formula & space group & system & method & remark & top optical phonon [cm-1] & expt. \\
\hline
MgCd₂ZnO₄ & #160 & +1.8% shear strain between [0001] and [11-20] & MACE-MPA-0 (machine-learned potential) & without LO-TO splitting & 557 & - \\
ScInN₂ & #141 & - & r²SCAN & without LO-TO splitting & 522 & - \\
Sc4InGaN6 & C2/m & - & PET-OMat-S (machine-learned potential) & without LO-TO splitting & 609 & - \\
beta-TaNO & - & +2% biaxial strain in the (001) plane & r²SCAN & without LO-TO splitting & 812 & unstrained TaNO (P21/c): highest zone-centre phonon = 835 cm⁻¹ (powder, Raman at ambient conditions) \\
ZrS2Br2 & C2/m & - & HSE06+D3 & without LO-TO splitting & 576 & - \\
Li2MgZnBi2 & P-4m2 & - & LDA & without LO-TO splitting & 334 & - \\
LaIrAl3 & I4mm & - & HSE & without LO-TO splitting & 334 & - \\
Heusler MnNi2Sb & Fm-3m & - & SevenNet-0 (machine-learned potential) & without LO-TO splitting & 127 & - \\
hexagonal InFeO3 & P63/mmc & at 12 GPa & MACE-MPA-0 (machine-learned potential) & not the ground state; without LO-TO splitting & 606 & - \\
Sn₃SiGe₄ & #38 & +1% biaxial strain in the (100) plane & r²SCAN & without LO-TO splitting & 337 & - \\
FeRuSi₈ & #65 & - & HSE & without LO-TO splitting & 482 & - \\
K₄GaBr₅ & #79 & +3% biaxial strain in the (001) plane & r²SCAN & without LO-TO splitting & 132 & - \\
ScGa₂AlN₄ & #82 & - & GGA-PBEsol & without LO-TO splitting & 661 & - \\
2H-YCuO2 & P63/mmc & - & GGA-PBEsol & without LO-TO splitting & 730 & - \\
RuCuAl2 & Fm-3m & - & GGA-PBEsol & without LO-TO splitting & 326 & - \\
RbPdO6Br & P312 & on the lattice of CsPdO6Br & GGA-PBEsol & without LO-TO splitting & 644 & - \\
Ag2TeI6 & P-31m & - & vdW-DF3-opt1 & without LO-TO splitting & 148 & - \\
4H-silver & - & +2.4% uniaxial strain along [11-20] & r²SCAN & without LO-TO splitting & 168 & - \\
CdMgSe2 & Pmc21 & - & HSE12s & without LO-TO splitting & 288 & - \\
D0a TiCu₃ & - & -1.5% uniaxial strain along [100] & GGA-PBEsol & without LO-TO splitting & 284 & - \\
WRuCu2 & I-4m2 & - & HSE & without LO-TO splitting & 246 & - \\
VNi₂Ag & #123 & - & HISS & without LO-TO splitting & 314 & - \\
LuTaO4 & I-4m2 & - & LDA & without LO-TO splitting & 717 & - \\
rock salt indium nitride & #225 & -1.5% uniaxial strain along [110] & optB88-vdW & without LO-TO splitting & 280 & InN (F-43m): highest zone-centre phonon = 457 cm⁻¹ (film, Raman scattering) \\
Ca₃PBr₃ & #221 & - & GGA-PBEsol & without LO-TO splitting & 226 & - \\
dipotassium ditelluride & #55 & -2.4% biaxial strain in the (001) plane & r²SCAN & without LO-TO splitting & 157 & - \\
Ga6Se5S & P3m1 & at 3 GPa & r2SCAN+D3(BJ) & without LO-TO splitting & 343 & - \\
TaWV₂S₈ & #156 & - & r2SCAN+D3(BJ) & without LO-TO splitting & 436 & - \\
tetra-auricupride (AuCu) & - & - & N12 & without LO-TO splitting & 199 & - \\
Heusler TiRu₂Ga & #225 & - & SevenNet-l3i5 (machine-learned potential) & without LO-TO splitting & 221 & - \\
CsCd₄P₂As & #123 & on the lattice of CsMg4P2As & SG4 & without LO-TO splitting & 263 & - \\
B1 lead sulfide & - & +3% uniaxial strain along [110] & r2SCAN+rVV10 & without LO-TO splitting & 64 & unstrained PbS (Fm-3m): highest zone-centre phonon = 65 cm⁻¹ (at 300 K) \\